Simulation summary

* ordered In0.5Ga0.5Se (space group P3m1, no. 156): rev-vdW-DF2 heat of formation -0.3 eV atom⁻¹
* Co4Ga3Ge (space group R3): DFT-r2SCAN heat of formation -0.1 eV atom⁻¹
* Hf3InC (space group Pm-3m): DFT-r2SCAN heat of formation -0.5 eV atom⁻¹
* (NH3OH)2C4O4N10·H2O (space group P-1, no. 2): r2SCAN+rVV10 heat of formation -0.2 eV atom⁻¹
* orthorhombic perovskite sodium tantalate (space group Pnma, no. 62): DFT-r2SCAN heat of formation -2.9 eV atom⁻¹ [experimental value: formation enthalpy = -1378 kJ/mol (orthorhombic perovskite, powder, 298 K, oxide melt solution calorimetry with thermochemical cycle)]
* CdLa3 (space group Pm-3m, no. 221): DFT-r2SCAN heat of formation -0.2 eV atom⁻¹
* MgSc2Te4 (space group C2/m, no. 12): DFT-HSE06 heat of formation -1.3 eV atom⁻¹
* GdBiS3 (space group R3c): r2SCAN+rVV10 heat of formation -1.4 eV atom⁻¹
* Cu2SSiTe3Zn (space group P1, no. 1): DFT-HSE06 heat of formation -0.4 eV atom⁻¹
* Sr(SCN)2 (space group C2/c): DFT-HSE06 heat of formation -0.5 eV atom⁻¹
* Mg7MoPr24 (space group P4/mmm, no. 123): DFT-r2SCAN heat of formation 0.0 eV atom⁻¹
* ScSe2Y (space group R-3m, no. 166): r2SCAN+rVV10 heat of formation -1.9 eV atom⁻¹
* Cu2HgSiSeS3 (space group Cm): DFT-r2SCAN heat of formation -0.5 eV atom⁻¹
* Co4Ga11Zn (space group P2/m, no. 10): r2SCAN+rVV10 heat of formation -0.2 eV atom⁻¹
* HPSr (space group R3m, no. 160): DFT-HSE06 heat of formation -0.8 eV atom⁻¹
* GaLaSc (space group P4/nmm, no. 129): r2SCAN+rVV10 heat of formation -0.5 eV atom⁻¹